Crystal, Symmetry, Case, Method, Remark, Result, lab value
gallium monotelluride (GaTe), R3m, -, hybrid DFT (HSE06), -, calculated minimum direct band gap 1.46 eV, "GaTe (P63/mmc): smallest direct gap = 1.45 eV (film, optical transmission)"
K2GeSe3, P-1, -, "r2SCAN with the gap of HSE06, with independent particles", -, 532 nm k value of the film 0.00; index of refraction of the film at 532 nm 2.25, -
C5N4, I-4, -, DFT (r2SCAN), -, net magnetic moment μ 0.00 μB per atom, -
rhenium monosilicide (ReSi), P213, -, DFT (r2SCAN), -, E_f -0.29 eV per atom, formation enthalpy = -42.6 kJ/mol (298 K)
cinnabar (mercury(II) sulfide), -, -, "HSE06, with r2SCAN's spin-orbit correction", -, calculated photodiode E_g 2.19 eV, -
tin(II) tungstate (SnWO4), Pnna, "temperature: 900, carriers: electrons, doping: 19", r2SCAN's bands with HSE06's correction to the gap (with spin-orbit coupling), -, calculated band gap with SOC 2.04 eV, "SnWO4 (α, orthorhombic, Pnna): band gap = 1.7 eV"
copper(I) tetracyanoborate (CuBC4N4), P-43m, -, DFT (r2SCAN), without LO-TO splitting, highest-frequency Γ mode without LO–TO splitting 2315 1/cm, -
BiSbSeBr, R-3m, -, r2SCAN+rVV10, -, shear elastic modulus 13 GPa; E 33 GPa, -